## ordered In₀.₂Ga₀.₄Al₀.₄As [I4̄m2]
PET-MAD-S 1.6 (machine-learned potential) results
volume per atom: 24 Å3/atom

## AlRuNb₄C₂ [P6̄m2]
r²SCAN results
volume per atom: 14 Å3/atom

## AlTaB [Cmcm]
HSE06 results
volume per atom: 12 Å3/atom

## TlNi₂Pd [P4/mmm]
MACE-MPA-0 (machine-learned potential) results
volume per atom: 15 Å3/atom

## Ta2Pd [I4/mcm]
EAM (force field) results
volume per atom: 18 Å3/atom

## YScAl2N4 [C2/m], +4.5% biaxial strain in the (001) plane
PET-OMat-S+D3(BJ) (machine-learned potential) results
volume per atom: 11 Å3/atom

## zinc-blende PbS
LDA results
volume per atom: 35 Å3/atom
experiment: PbS (Fm-3m): volume 26.15 Å³/atom (diffraction)

## Ba3Sb2O8 [R-3m]
r²SCAN results
volume per atom: 18 Å3/atom

## Cs2TiBr5I [I4mm], +1% biaxial strain in the (110) plane
r²SCAN results
volume per atom: 37 Å3/atom

## Hf₂Ge [I4/mcm]
PBEsol results
volume per atom: 19 Å3/atom

## VLaO₄ [P4/nbm], at 1.5 GPa
SCAN+rVV10 results
volume per atom: 13 Å3/atom
experiment: VLaO4 (P21/c) at ambient pressure: volume 13.91 Å³/atom (diffraction)

## double perovskite NbLa₂LiO₆, +1% (001) biaxial strain
r²SCAN results
volume per atom: 13 Å3/atom

## Rh3Ga [Pm-3m]
vdW-DF2 results
volume per atom: 16 Å3/atom

## PbLaO [P4/nmm]
r2SCAN+rVV10 results
volume per atom: 24 Å3/atom

## OsGe [P2₁3]
PET-MAD-S 1.6 (machine-learned potential) results
volume per atom: 15 Å3/atom

## CoMn [Pmma]
MEAM (force field) results
volume per atom: 11 Å3/atom

## MgInGa4S8 [F-43m]
MS-PBEl results
volume per atom: 20 Å3/atom

## ordered Hg₀.₅Zn₀.₅Se [P4̄m2], at 1.5 GPa
PBEsol results
volume per atom: 25 Å3/atom

## AlPt₄Ba [F4̄3m]
SCAN+rVV10 results
volume per atom: 18 Å3/atom

## SnV₂ [I4/mmm], at 3 GPa
MACE-MPA-0 (machine-learned potential) results
volume per atom: 16 Å3/atom

## paraelectric Al₂BaO₄, uniaxial [0001] strain of +3%
rigid-ion Morse (force field) results
volume per atom: 15 Å3/atom
experiment: unstrained Al2BaO4 (P6322): volume 14.82 Å³/atom (diffraction)

## Ru₃Pd₃Ta₂Si₄ [I4/mmm]
PET-MAD-S 1.6 (machine-learned potential) results
volume per atom: 14 Å3/atom

## Ca2Zn3CdSe2Te4 [C2]
vdW-DF2 results
volume per atom: 35 Å3/atom

## Hg3Zn4Se7 [R3]
PBEsol results
volume per atom: 25 Å3/atom